Calculated properties

Crystal; Symmetry; System; experiment; Theory; Remark; Result
Sc2SrB2O7; R32, #155; -; -; MACE-MPA-0 (machine-learned potential); -; volume 17.0 Å³ per atom
NbScS4; P-6m2, #187; -; -; r2SCAN+SOC; doubtful: it includes the strain energy of another functional's geometry; energy of formation -1.22 eV per atom
Fe3LaSi2; P6/mmm, #191; +2.4% biaxial strain in the (0001) plane, other dimensions held; -; PBE; doubtful; energy relative to the unstrained cell 13.79 meV/atom
ordered ReSe0.5Te1.5; P3m1, #156; -; -; r2SCAN; doubtful: it includes the strain energy of another functional's geometry; energy of formation 0.09 eV per atom
Ti; Im-3m; at 10 GPa; Ti (Im-3m) at ambient pressure: volume 17.68 Å³/atom (298 K, diffraction); GFN1-xTB (tight binding); -; volume 16.7 Å³ per atom
Fe2CdK3F9; P4/mmm, #123; -; -; r2SCAN; -; largest spin moment on one atom 3.700 μB
Cr; I-43m; -; Cr (Im-3m): volume 11.99 Å³/atom (diffraction); PET-OMat-S (machine-learned potential); -; volume 11.8 Å³ per atom
ZnGeN2; R3m, #160; -; -; LDA; -; bulk modulus 177 GPa
ordered Co2Hf0.5Zr0.5Si2; C2/m, #12; +1.5% uniaxial strain along [001]; -; PET-OMat-S (machine-learned potential); -; volume 13.5 Å³ per atom
ZrGeO4; I-4m2, #119; at 6 GPa; -; PBEsol; doubtful; hole mass (harmonic mean over directions) 4.553 m_e
ZnTe; -; +2% biaxial strain in the (001) plane; unstrained ZnTe (sphalerite, F-43m): electronic permittivity 7.28; PBEsol; doubtful; mean electronic relative permittivity 9.223
BaKF3; Pm-3m, #221; -; -; PET-MAD-S 1.6 (machine-learned potential); -; energy of formation -3.23 eV per atom